Crystal & Space group & System & Functional & Remark & Result & experimental value \\
\hline
TiW$_4$ & R$\bar{3}$m, no. 166 & - & r2SCAN+SOC & - & N(E) within ~0.2 eV of E$_F$ 0.467 states/eV per atom & - \\
CdPb$_4$S$_2$Se$_3$ & Imm2, no. 44 & in the CdHg$_4$S$_2$Se$_3$ lattice & PET-MAD-S 1.6 (machine-learned potential) & - & minimum optical phonon frequency ω$_{min}$ at the Γ point (imaginary modes negative) -93.55 cm⁻¹ & - \\
ZrCu$_3$NiGa & R3m, no. 160 & - & WC & doubtful: it includes the strain energy of another functional's geometry & energy of mixing ΔE$_{mix}$ (reference states: ZrNi$_4$Ga and ZrCu$_4$Ga, both in space group F$\bar{4}$3m) -40.65 meV per atom & - \\
MgLaNi$_2$P$_2$ & P$\bar{3}$m1, no. 164 & under biaxial strain of -1% in the (11$\bar{2}$0) plane & LAK & - & N(E) within ~0.2 eV of E$_F$ 0.456 states/eV per atom & - \\
Li$_2$ThGeSe$_2$S$_2$ & P2/m, no. 10 & - & PBEsol & - & electron band mass 0.61 m_e & - \\
gamma-magnesium orthogermanate & - & under biaxial strain of -1% in the (001) plane & rigid-ion Morse (force field) & - & volume per atom 10.3 Å³ per atom & unstrained Mg2GeO4 (Fd-3m): volume 10.01 Å³/atom (diffraction) \\
AgGaTe$_2$ (silver gallium telluride) & I$\bar{4}$2d, no. 122 & - & PBEsol & - & minimum optical phonon frequency ω$_{min}$ at the Γ point (imaginary modes negative) 31.15 cm⁻¹ & - \\
ZnGa$_2$SeS$_3$ & Cm, no. 8 & - & HISS+SOC & - & bulk modulus K 53 GPa & - \\
Sn$_4$Ge$_7$Pb & P3m1, no. 156 & - & PBEsol & - & elastic modulus C$_{33}$ 109.5 GPa; elastic modulus C$_{44}$ 23.75 GPa; ν$_H$ 0.281; polycrystalline longitudinal sound velocity 3.832 km/s; S-wave velocity of the polycrystalline material 2.114 km/s; θ$_D$ from elastic constants 230.8 K & - \\
Hf$_3$MnP$_4$ & P3m1, no. 156 & - & PBEsol & - & N(E) within ~0.2 eV of E$_F$ 0.414 states/eV per atom; VRH shear modulus G 89.01 GPa; VRH-averaged elastic modulus E 226.7 GPa; elastic modulus C$_{11}$ 252.0 GPa; elastic modulus C$_{12}$ 131.4 GPa; elastic modulus C$_{13}$ 115.8 GPa & - \\
HfNb$_3$ & Fm$\bar{3}$m, no. 225 & - & PBEsol & - & volume per atom 18.3 Å³ per atom & - \\
Ag$_2$ZnSiS$_4$ & Pmn2$_1$, no. 31 & under biaxial strain of -2% in the (001) plane & r²SCAN & - & largest S–ligand distance in the first coordination shell 2.581 angstrom; lattice strain perpendicular to the (001) planes 1.616 % & - \\
YScIn$_2$N$_4$ & P4/mmm, no. 123 & +3.6% biaxial strain parallel to (001), zero out-of-plane strain & PET-OMAD-S (machine-learned potential) & without LO-TO splitting & maximum zone-center phonon frequency (no LO-TO splitting) 493 cm⁻¹ & - \\
Ga2Te3 & I41md & +0.75% biaxial strain in the (001) plane & rev-vdW-DF2 & - & ΔE vs. the undeformed cell 0.655 meV per atom; average in-plane stress (tensile positive) 0.423 GPa & - \\
MgC$_2$ (magnesium acetylide) & P6/mmm, no. 191 & in the MgB$_2$ lattice & PBEsol & - & N(E) within ~0.2 eV of E$_F$ 0.423 states/eV per atom; mean carrier speed at the Fermi energy 7.602 10⁵ m/s & - \\
AgCuHgSnTe$_4$ & I$\bar{4}$, no. 82 & P = 4 GPa & HSE12s & - & theoretical band gap 0.48 eV & - \\
NaGeCl$_3$ & R3c, no. 161 & - & r²SCAN & - & electron band mass 1.08 m_e & - \\
Hf$_2$InN & R3m, no. 160 & - & MACE-MPA-0 (machine-learned potential) & - & minimum optical phonon frequency ω$_{min}$ at the Γ point (imaginary modes negative) 72.37 cm⁻¹ & - \\
MgZnRh$_2$N$_2$ & P4/mmm, no. 123 & - & SG4 & - & minimum optical phonon frequency ω$_{min}$ at the Γ point (imaginary modes negative) 21.30 cm⁻¹ & - \\
BaIrF$_6$ (barium hexafluoroiridate(IV)) & R$\bar{3}$m, no. 166 & under biaxial strain of +0.75% in the (11$\bar{2}$0) plane & PBEsol & without LO-TO splitting & maximum zone-center phonon frequency (no LO-TO splitting) 609 cm⁻¹ & - \\
LiAgMoO4 & I-4 & - & r²SCAN & without LO-TO splitting & maximum zone-center phonon frequency (no LO-TO splitting) 890 cm⁻¹ & - \\
D019 Fe3Sn & P63/mmc & - & WC & - & magnetic moment per atom 1.73 μB/atom & net moment 1.7 μB/atom (at 2 K, by SQUID magnetometry, on a single crystal) \\
Pb3HgS4 & P4/mmm & - & PBEsol & without LO-TO splitting & maximum zone-center phonon frequency (no LO-TO splitting) 261 cm⁻¹ & - \\
VMoSi4C6 & P3m1 & - & PBEsol+DMFT & - & largest local d moment surviving at long times in the paramagnet 0.269 Bohr magnetons; highest instantaneous on-site magnetic moment of the d electrons 1.748 Bohr magnetons; mass enhancement m*/m 1.188 & - \\